Calculated properties

alpha-elemental tin, +2.4% (001) biaxial strain | DFT-LDA | V/N: 35 A^3/atom; vs observed: unstrained Sn (Fd-3m): volume 34.19 Å³/atom (diffraction)
Pt in Cmcm | N12 | V/N: 15 A^3/atom; vs observed: Pt (Fm-3m): volume 15.08 Å³/atom (diffraction)
GeSi8C in R3m, at 8 GPa | GFN1-xTB (tight binding) | V/N: 19 A^3/atom
TaNbCSe₂ in C2/m, no. 12 | rVV10 | V/N: 18 A^3/atom
Mn₆GaSn₂Si₃ in Cmmm, no. 65 | GGA-PBEsol | V/N: 13 A^3/atom
GeSi₅C₅Sn in P3m1, no. 156, at p = 5 GPa | GGA-PBEsol | V/N: 12 A^3/atom
LaCoSb₂ in P4/nmm, no. 129 | PET-OMat-S (machine-learned potential) | V/N: 24 A^3/atom
Pt2CdAl in P4/mmm | r2SCAN+D3(BJ)-ATM+SOC | V/N: 15 A^3/atom
CsNa₂Bi in Pmmn, no. 59 | optB88-vdW | V/N: 40 A^3/atom
BaSr₃Te₄ in Pm3̄m, no. 221 | MACE-MPA-0 (machine-learned potential) | V/N: 40 A^3/atom
HgBeZnTe3 in P3m1 | HSE12s | V/N: 29 A^3/atom
InAl₄P₄Sb in R3m, no. 160 | PET-OMat-S (machine-learned potential) | V/N: 24 A^3/atom
NbRh₂Al in P4/mmm, no. 123 | PET-OMAD-S (machine-learned potential) | V/N: 14 A^3/atom
Hf₄Ge₄SeS₃ in I4mm, no. 107 | HISS | V/N: 18 A^3/atom
pyrite-type SiN₂, uniaxial strain ε = -2% along [111] | N12 | V/N: 7 A^3/atom
Ga3AlN3Sb in Cm | GGA-PBEsol | V/N: 14 A^3/atom
B1 lead sulphide | GGA-PBEsol | V/N: 26 A^3/atom; vs observed: volume 25.98 Å³/atom (200 K, diffraction)
MgGaTlSe₂Te₂ in C2, no. 5 | GGA-PBEsol | V/N: 30 A^3/atom
Cd₄SnGeO₈ in C2/m, no. 12, +0.5% (010) biaxial strain | r²SCAN | V/N: 13 A^3/atom
Zr₃Mo₃N₄ in R32, no. 155 | r²SCAN | V/N: 13 A^3/atom
Hg2PbGeP4 in I-4 | GGA-PBEsol | V/N: 24 A^3/atom
BaCu2S2 in I41/amd | GGA-PBEsol | V/N: 24 A^3/atom; vs observed: BaCu2S2 (Pnma): volume 19.51 Å³/atom (diffraction)
Cr₇Ge in Pm3̄, no. 200 | PET-OMat-S (machine-learned potential) | V/N: 12 A^3/atom
thortveitite (scandium pyrosilicate), -3% (100) biaxial strain | PET-OMat-S (machine-learned potential) | V/N: 11 A^3/atom; vs observed: unstrained Sc2Si2O7 (C2/m): volume 11.47 Å³/atom (diffraction)